Task: estimate the EAM (force field) result for trigonal Co2Fe3Ni in P-3m1, no. 164.
Answer: compression modulus 168 GPa

Task: estimate the GGA-PBEsol result for a two-dimensional structure of GaLiTe2 (fixed InGaTe2 cell) (remark: doubtful).
Answer: ⟨dNN⟩ 2.705 angstrom and average of the 4 shortest interatomic distances from the Li site 2.718 angstrom

Q: What does GGA-PBE give for cubic Cs2CuF6 in Fm-3m, no. 225?
A: The net spin moment is 0.1 μB/atom.

Task: estimate the GGA-PBE result for orthorhombic BaCoOSe in Cmcm, no. 63.
Answer: net spin moment 0.7 μB/atom

Task: estimate the GGA-PBE result for rhombohedral BrClLiNa in R3m, no. 160 (-1.5% uniaxial deformation along [0001]).
Answer: cell parameter a 3.966 angstrom, lattice parameter c 19.27 angstrom, ρ_calc 2.758 g/cc, ⟨dNN⟩ 2.738 angstrom, shortest Na–X distance (X in the first shell) 2.808 angstrom and largest Na–ligand distance in the first coordination shell 2.946 angstrom

Q: What does GGA-PBE give for V2AlC MAX phase in P63/mmc (+1% uniaxial strain along [0001])?
A: The calculated band gap is 0.0 eV.
In the lab, unstrained V2AlC (MAX phase, P63/mmc) shows a band gap of 0 eV (a metal, no gap).

Task: estimate the GFN1-xTB (tight binding) result for beta-N4Si3 (initial structure: P63).
Answer: calculated smallest valence-to-conduction band gap at the same k-point 5.208 eV
As measured, N4Si3 (cubic spinel, Fd-3m) has a band gap of 4.8 eV (powder, soft X-ray absorption and emission spectroscopy).

Q: What does HSE06@PBE give for tetragonal KLaO6Sn2 in P4/mmm, no. 123 (ε_biax = +1.5% in the (110) plane)?
A: The calculated smallest valence-to-conduction band gap at the same k-point is 3.757 eV.